Computed values

crystal & space group & experiment & functional & volume [Å^3/atom] \\
\hline
D022 NbPd3 & I4/mmm & volume 14.90 Å³/atom (diffraction) & DFT (PBE) & 16 \\